MnAuGa in P6<sub>3</sub>/mmc, #194 by PET-OMat-S (machine-learned potential) → volume 16.2 A^3/atom
AlB<sub>3</sub>N<sub>4</sub> in Cm, #8, uniaxial strain ∥ [100]: +0.8% by GFN1-xTB (tight binding) (remark: doubtful: it relaxed to a cell whose proportions differ from the given one's by over 8%) → E<sub>strain</sub> 0.141 meV/atom, σ (uniaxial, tension positive) 0.575 GPa
BaBeSnO<sub>4</sub> in Cm, #8 by DFT (LDA) → volume 15.2 A^3/atom
Sc<sub>2</sub>TeSe in P-6m2, #187, uniaxially strained by +4.5% along [0001], zero transverse strain by DFT (r2SCAN) → ⟨d<sub>NN</sub>⟩ 2.859 Å, shortest Se–neighbor distance in the first coordination shell 2.821 Å, longest Se bond length in the first coordination shell 2.821 Å
Ba<sub>3</sub>In<sub>4</sub>O<sub>9</sub> in R32, #155 by SevenNet-l3i5 (machine-learned potential) → volume 16.1 A^3/atom
Y3Sc2InN6 in P2/m by DFT (r2SCAN) → volume 13.3 A^3/atom
Cd<sub>2</sub>HgSnS<sub>4</sub> in Pmm2, #25 by DFT (r2SCAN) → harmonic mean of the directional hole effective masses 1.272 m₀
TaCuZn<sub>2</sub> in P4/mmm, #123 by r2SCAN+SOC → volume 14.1 A^3/atom
PtNO2F6 in Cmmm, at 3 GPa by rVV10 → volume 11.9 A^3/atom
Sc<sub>2</sub>Si in P6<sub>3</sub>/mmc, #194 by DFT (r2SCAN) → lowest ω<sub>opt</sub>(Γ) (< 0 if imaginary) 147.6 cm⁻¹
BaIrGe<sub>2</sub> in R-3m, #166 by DFT (r2SCAN) → volume 23.0 A^3/atom
MgCdSi<sub>2</sub>As<sub>4</sub> in I-4, #82 by DFT-PBEsol → effective mass of electrons 0.12 m₀
BCl in P42/nmc by HSE06+BSE → ground-state direct-exciton binding energy 2.562 eV, lowest bright exciton energy 3.076 eV
SrGaAlS4 in P4/nbm by DFT (r2SCAN) → effective mass of electrons 0.40 m₀
Cu5ZnAl2 in Cmmm by rSCAN (remark: doubtful: it includes the strain energy of another functional's geometry) → ΔE<sub>f</sub> -0.18 eV/atom
3R-ScCuO<sub>2</sub> by DFT-PBEsol → low-frequency dielectric constant 13.6
LaIrGeN in P4/nmm, #129 by DFT (r2SCAN) → ΔE<sub>f</sub> -1.04 eV/atom
AlB4P4Sb in Imm2 by DFT (r2SCAN) (remark: without LO-TO splitting) → highest optical phonon frequency at Γ 737 cm⁻¹
KCa<sub>2</sub>InCl<sub>6</sub> in R3, #146 by PET-MAD-S 1.6 (machine-learned potential) → lowest ω<sub>opt</sub>(Γ) (< 0 if imaginary) 43.71 cm⁻¹
dhcp copper by HSEsol → N(E) within ~0.2 eV of E<sub>F</sub> 0.229 states/eV per atom
Ta5VSn6 in C2/m by GAM (remark: doubtful: it includes the strain energy of another functional's geometry) → ΔE<sub>f</sub> 0.25 eV/atom
CaZr2Ag2 in I4/mmm by WC → N(E) within ~0.2 eV of E<sub>F</sub> 1.102 states/eV per atom
CsRbHCl in R3m, #160 by DFT-PBEsol → elastic tensor component C<sub>33</sub> 20.59 GPa, elastic tensor component C<sub>44</sub> 10.00 GPa, ν<sub>H</sub> 0.257, v<sub>L</sub> (polycrystal) 2.612 km/s, transverse acoustic velocity v<sub>T</sub> in polycrystalline form 1.494 km/s, Debye temperature from elastic constants 153.5 K
HfZr<sub>2</sub>VN<sub>4</sub> in P-6m2, #187 by DFT-PBEsol → bulk resistivity at room temperature 62.8 micro-ohm cm
HfTiSi<sub>4</sub> in C2/m, #12 by DFT (r2SCAN) → crystal density 6.256 g cm⁻³, ⟨d<sub>NN</sub>⟩ 2.634 Å, lattice parameter along the a axis 9.300 Å, lattice parameter b 3.047 Å, lattice constant c 6.813 Å, angle between the a and c axes of the conventional cell 111.4 deg
Mg2OS in Cm by DFT-PBEsol → volume 16.0 A^3/atom
Zr2As2O in C2/m by DFT (r2SCAN) → ΔE<sub>f</sub> -1.78 eV/atom
AuPbCl<sub>3</sub> in Pm, #6, lattice fixed to that of AgPbCl<sub>3</sub> by HISS → calculated E<sub>gap</sub> 4.70 eV
Ca<sub>2</sub>Rh<sub>3</sub>As in R-3m, #166, (0001)-plane biaxial strain: +0.5% by PET-OMAD-S (machine-learned potential) → lowest ω<sub>opt</sub>(Γ) (< 0 if imaginary) 97.39 cm⁻¹
MgCrO<sub>4</sub> (magnesium chromate) in P2<sub>1</sub>/c, #14, lattice fixed to that of MgMoO<sub>4</sub> by hybrid DFT (HSE06) → lowest ω<sub>opt</sub>(Γ) (< 0 if imaginary) 43.97 cm⁻¹
rutile GeO2 in P42/mnm, -2% uniaxial strain along [001] by PET-OMat-S (machine-learned potential) → volume 9.7 A^3/atom; vs lab value: unstrained GeO2 (P42/mnm): volume 9.21 Å³/atom (diffraction)
Ti4NiAu in P4/mmm by DFT-PBEsol → elastic tensor component C<sub>33</sub> 181.7 GPa, elastic tensor component C<sub>44</sub> 86.80 GPa, ν<sub>H</sub> 0.326, v<sub>L</sub> (polycrystal) 5.357 km/s, transverse acoustic velocity v<sub>T</sub> in polycrystalline form 2.721 km/s, Debye temperature from elastic constants 365.4 K